| Crystal | Space group | System | Method | Remark | Result | measured |
|---|---|---|---|---|---|---|
| AgCuZrS3 | Cmcm, orthorhombic | - | PBEsol | doubtful | directionally averaged hole effective mass (harmonic mean) 0.512 m_0 | - |
| RbCu2Cl2I | P21/m, monoclinic | - | PBEsol | doubtful | directionally averaged hole effective mass (harmonic mean) 2.409 m_0 | - |
| NaScS2 | P3m1, trigonal | - | PBEsol | - | directionally averaged hole effective mass (harmonic mean) 0.495 m_0; median optical transition energy 4.921 eV | - |
| ordered BaZn0.5Hg0.5O2 | P21/m, monoclinic | 2/2 SL | mBEEF | doubtful | directionally averaged hole effective mass (harmonic mean) 1.564 m_0 | - |
| InS (indium monosulfide) | Pnnm, orthorhombic | - | r²SCAN+D4 | - | directionally averaged hole effective mass (harmonic mean) 0.457 m_0; median optical transition energy 4.582 eV | - |
| delafossite CuAlO2 | R-3m | - | r²SCAN | doubtful | directionally averaged hole effective mass (harmonic mean) 2.464 m_0 | hole mass = 0.9 m_e (delafossite 3R, single crystal, in the basal plane, 300 K, ARPES) |
| NaLiPbGeBr3Cl3 | R3, rhombohedral | 1/1 SL | PBEsol+D3 | - | directionally averaged hole effective mass (harmonic mean) 2.250 m_0 | - |
| rock-salt MgSe | Fm-3m | - | PBEsol | - | directionally averaged hole effective mass (harmonic mean) 0.344 m_0 | - |
| K2ScInO4 | P-3m1 | 1 + 1 superlattice | r²SCAN | - | directionally averaged hole effective mass (harmonic mean) 1.255 m_0; median optical transition energy 8.793 eV | - |
| Ba2HFI2 | P21/m, monoclinic | 2/2 SL | r²SCAN | - | directionally averaged hole effective mass (harmonic mean) 1.398 m_0 | - |
| ordered Si0.5Ge0.5SSe | C2/m, monoclinic | 1/1 SL | GLLB-SC | - | directionally averaged hole effective mass (harmonic mean) 1.575 m_0 | - |
| ordered Ag2SiTe0.5S0.5Se2 | Cm, monoclinic | 1/1 SL | PBEsol | - | directionally averaged hole effective mass (harmonic mean) 0.699 m_0; median optical transition energy 3.880 eV | - |